We ran HSE06 hybrid DFT on Ba4ZnCuF12 (C2/m, no. 12) and found that its magnetic moment per atom is 0.06 μ_B/atom.
When Mn3Sn (P63/mmc) is measured, the volume is 15.77 Å³/atom (diffraction). We ran DFT-LDA on Mn3Sn (Pm-3n, no. 223) (remark: not the ground state; doubtful) and found that its volume per atom is 12.5 A^3/atom.
When Ca2MnCl6 (R-3, no. 148) is calculated with rev-vdW-DF2, the volume per atom is 25.6 A^3/atom.
We ran MACE-MPA-0 (machine-learned potential) on PtRu8 (I4/mmm, no. 139) and found that its volume per atom is 14.2 A^3/atom.